Computed values

Cu<sub>3</sub>Pt<sub>2</sub>GaIr<sub>6</sub>S<sub>16</sub>(112) surface [I-42m] by DFT-r2SCAN (remark: may be polar) => surface energy γ 0.99 J m-2
Cs<sub>4</sub>AgCu(HF<sub>2</sub>)F<sub>7</sub> [Pmmm] by r2SCAN+U+rVV10 => shear modulus 9 GPa, Young's modulus 24 GPa
Ni<sub>7</sub>Fe<sub>10</sub>TiO<sub>24</sub> [C2/m] by DFT-r2SCAN => ρ 5.51 g/cm³, energy relative to competing phases 82 meV atom⁻¹, cohesive energy of the solid 5.21 eV/atom
Ba<sub>2</sub>Fe<sub>3</sub>IrAs<sub>4</sub> [P4/nmm] by DFT-r2SCAN => formation enthalpy -0.70 eV/atom
Zr<sub>5</sub>BN<sub>4</sub> [I4/m] by DFT-r2SCAN => mean atomic volume 12.5 Å^3/atom
tellurium dioxide (TeO<sub>2</sub>) [Pbcn] by r2SCAN+D4 => mean atomic volume 17.0 Å^3/atom; vs experiment: TeO2 (P41212): volume = 14.70 Å³/atom (diffraction)
GaSnTaS<sub>5</sub> [P3m1] by r2SCAN+rVV10 => formation enthalpy -0.79 eV/atom
Bi<sub>4</sub>Se<sub>5</sub> [P2<sub>1</sub>/m] by DFT-r2SCAN => mean atomic volume 30.8 Å^3/atom
InTiF<sub>4</sub> [Pna2<sub>1</sub>] by r2SCAN+U => ρ 4.26 g/cm³, energy relative to competing phases 1 meV atom⁻¹
Sr5GeAs2 [P-1] by DFT-r2SCAN => calculated smallest direct band-gap energy E<sub>g</sub>,dir 0.12 eV
MnPtAl2 [P4/mmm] by DFT-r2SCAN (remark: the magnetic order is undecided) => highest magnetic moment on any atom 2.96 μ_B, μ<sub>0M</sub> 0.00 T, absolute spin polarisation at the Fermi level 0.00 %, E(lowest non-FM order) − E(FM) -1 meV per magnetic atom
Pt12(BF4)(PO4)(SO4)10 [P2] by DFT-r2SCAN => shear modulus 17 GPa, Young's modulus 44 GPa
MnV<sub>11</sub>N<sub>6</sub>H<sub>2</sub> [Imm2] by DFT-r2SCAN => magnetic moment per atom 0.01 Bohr magnetons per atom
Ti<sub>7</sub>CrAl<sub>4</sub>N<sub>4</sub> [P6<sub>3</sub>mc] by DFT-r2SCAN => ρ 4.45 g/cm³, energy relative to competing phases 66 meV atom⁻¹, cohesive energy of the solid 5.54 eV/atom, N(E<sub>F</sub>) 0.36 per eV per atom
Ti<sub>4</sub>MoC<sub>3</sub>N<sub>2</sub> [P6<sub>3</sub>/mmc] by the RPA on the bulk modulus (on r2SCAN's orbitals) => random phase approximation (RPA) bulk modulus B 290 GPa
Ta<sub>4</sub>W [I4/m] by DFT-r2SCAN => ρ 17.15 g/cm³, energy relative to competing phases 1 meV atom⁻¹, cohesive energy of the solid 8.01 eV/atom, N(E<sub>F</sub>) 1.01 per eV per atom